Computed values

Compound & Symmetry & System & measured & Method & Remark & Result \\
\hline
Mo3CrN4 & #164 & -1.6% [1-100] uniaxial strain & - & r²SCAN & - & electronic density of states near the Fermi level (within about 0.2 eV) 0.565 states/eV per atom; strain energy E_s 3.901 meV per atom; longitudinal stress in uniaxial tension (+) or compression (−) -8.365 GPa \\
tetragonal Fe2As & P4/nmm & - & ordered moment 2.05 μB (for Fe, on the Fe site with the larger moment) & GGA-PBE & - & electronic density of states near the Fermi level (within about 0.2 eV) 0.921 states/eV per atom; degree of spin polarisation around E_F -71.04 %; maximum site-projected spin moment 2.498 Bohr magnetons \\
TaPtSi4 & #38 & - & - & GGA-PBEsol & - & electronic density of states near the Fermi level (within about 0.2 eV) 0.446 states/eV per atom \\
γ-titanium aluminide & #123 & +2.4% (100) biaxial strain, out-of-plane dimension fixed & - & GGA-PBE & - & electronic density of states near the Fermi level (within about 0.2 eV) 0.938 states/eV per atom; average electron speed at the Fermi level 3.607 10⁵ m/s; strain energy E_s 13.43 meV per atom; avg. in-plane stress (+ = tension) 5.812 GPa \\
Ti2HfMoC4 & C2/m & - & - & r²SCAN & - & electronic density of states near the Fermi level (within about 0.2 eV) 0.319 states/eV per atom \\
WBiI & P-6m2 & at 1 GPa & - & LDA & - & electronic density of states near the Fermi level (within about 0.2 eV) 0.940 states/eV per atom \\
RuIrBr6 & #162 & - & - & LDA & doubtful & electronic density of states near the Fermi level (within about 0.2 eV) 0.276 states/eV per atom \\
Pt2SnSi & #31 & biaxial ε_∥ = +1%, (001) plane & - & GGA-PBE & - & electronic density of states near the Fermi level (within about 0.2 eV) 0.293 states/eV per atom \\
Ti2TaCu3 & #156 & at 5 GPa & - & GGA-PBEsol & - & electronic density of states near the Fermi level (within about 0.2 eV) 1.028 states/eV per atom \\
Zr2AlN & P63/mmc & +2% biaxial strain in the (0001) plane & - & GGA-PBE & - & electronic density of states near the Fermi level (within about 0.2 eV) 0.398 states/eV per atom; strain energy E_s 10.97 meV per atom; avg. in-plane stress (+ = tension) 5.303 GPa \\
HfCoGe2Si2 & #160 & - & - & AM05 & - & electronic density of states near the Fermi level (within about 0.2 eV) 0.270 states/eV per atom \\
PbSi3C2Ge2 & #160 & - & - & GFN1-xTB (tight binding) & - & electronic density of states near the Fermi level (within about 0.2 eV) 0.205 states/eV per atom \\
CoPdGeSi & #25 & - & - & MS2 & doubtful & electronic density of states near the Fermi level (within about 0.2 eV) 0.490 states/eV per atom \\
δ′-dititanium nitride & - & biaxial ε_∥ = +3%, (001) plane & - & GGA-PBE & - & electronic density of states near the Fermi level (within about 0.2 eV) 0.533 states/eV per atom; strain energy E_s 28.34 meV per atom; avg. in-plane stress (+ = tension) 11.03 GPa \\
NiPd & #187 & - & - & GGA-PBE & - & electronic density of states near the Fermi level (within about 0.2 eV) 1.933 states/eV per atom; degree of spin polarisation around E_F -82.72 %; maximum site-projected spin moment 0.835 Bohr magnetons \\
NiPd3Ge4 & #6 & +2.4% (001) biaxial strain, out-of-plane dimension fixed & - & GGA-PBE & - & electronic density of states near the Fermi level (within about 0.2 eV) 0.293 states/eV per atom; strain energy E_s 14.81 meV per atom; avg. in-plane stress (+ = tension) 5.688 GPa \\
TaSi3C4 & Cm & +1.5% biaxial strain in the (100) plane, other dimensions held & - & GGA-PBE & - & electronic density of states near the Fermi level (within about 0.2 eV) 0.209 states/eV per atom; strain energy E_s 5.026 meV per atom; avg. in-plane stress (+ = tension) 5.875 GPa \\
NbW2S5Se & - & nanosheet, uniaxial Δa/a_0 = -3%, with a the shortest lattice vector & - & GGA-PBEsol & - & electronic density of states near the Fermi level (within about 0.2 eV) 0.430 states/eV per atom \\
Ga2NP & #160 & - & - & LDA & - & electronic density of states near the Fermi level (within about 0.2 eV) 0.077 states/eV per atom \\
Pd2SeTe & - & nanosheet, same cell size and shape as Ni2SeTe & - & RPBE & - & electronic density of states near the Fermi level (within about 0.2 eV) 0.792 states/eV per atom \\
PdPtGeSi & #6 & biaxial ε_∥ = +0.5%, (001) plane & - & GGA-PBEsol & - & electronic density of states near the Fermi level (within about 0.2 eV) 0.249 states/eV per atom; strain energy E_s 0.422 meV per atom; avg. in-plane stress (+ = tension) 1.088 GPa \\
Ni & Fm-3m & - & shear modulus 76 GPa (fcc), Young's modulus 210 GPa (approximate), C44 123.5 GPa (fcc, single crystal, 300 K) & GGA-PBEsol & - & electronic density of states near the Fermi level (within about 0.2 eV) 1.649 states/eV per atom; average electron speed at the Fermi level 2.842 10⁵ m/s; degree of spin polarisation around E_F -79.28 %; isotropic shear modulus μ (Hill approximation) 105.7 GPa; Hill Young's modulus E_H 274.4 GPa; elastic tensor component C44 147.5 GPa \\
Hg3Ga3Se2STe3 & - & nanosheet & - & GGA-PBE & doubtful & electronic density of states near the Fermi level (within about 0.2 eV) 0.226 states/eV per atom \\
Hg5STe4 & R3m & - & - & SCAN & doubtful & electronic density of states near the Fermi level (within about 0.2 eV) 0.051 states/eV per atom \\
WMoGe2Si2 & P4/mmm & - & - & WC & - & electronic density of states near the Fermi level (within about 0.2 eV) 0.147 states/eV per atom \\
Pt3NiGeSi3 & Pm & at 2.5 GPa & - & LDA+SOC & - & electronic density of states near the Fermi level (within about 0.2 eV) 0.281 states/eV per atom \\
fluorite-type PtAl2 & Fm-3m & +1% biaxial strain in the (001) plane & - & GGA-PBEsol & - & electronic density of states near the Fermi level (within about 0.2 eV) 0.396 states/eV per atom; average electron speed at the Fermi level 9.838 10⁵ m/s; strain energy E_s 1.680 meV per atom; avg. in-plane stress (+ = tension) 1.610 GPa \\
Ba2Hf2Se3Te3 & #187 & - & - & GGA-PBE & - & electronic density of states near the Fermi level (within about 0.2 eV) 0.260 states/eV per atom \\
VSn2Se6 & P-3m1 & - & - & PBE+D3(BJ) & - & electronic density of states near the Fermi level (within about 0.2 eV) 0.359 states/eV per atom; degree of spin polarisation around E_F 69.22 %; maximum site-projected spin moment 1.397 Bohr magnetons \\
L12 Pd3Mn & - & - & Pd3Mn (long-period Cu3Au-type superlattice, I4/mmm): ordered moment 4.1 μB (powder, for Mn, neutron diffraction) & GGA-PBE & - & electronic density of states near the Fermi level (within about 0.2 eV) 0.958 states/eV per atom; degree of spin polarisation around E_F -14.95 %; maximum site-projected spin moment 3.936 Bohr magnetons \\
Sr2HfMnO6 & P4/mmm & - & - & PBE+U & not the ground state; doubtful & electronic density of states near the Fermi level (within about 0.2 eV) 0.262 states/eV per atom; degree of spin polarisation around E_F 13.80 % \\
L12 PtNi3 & Pm-3m & at 6 GPa & - & GGA-PBEsol & - & electronic density of states near the Fermi level (within about 0.2 eV) 1.618 states/eV per atom; average electron speed at the Fermi level 2.568 10⁵ m/s; degree of spin polarisation around E_F -64.54 %; maximum site-projected spin moment 0.742 Bohr magnetons \\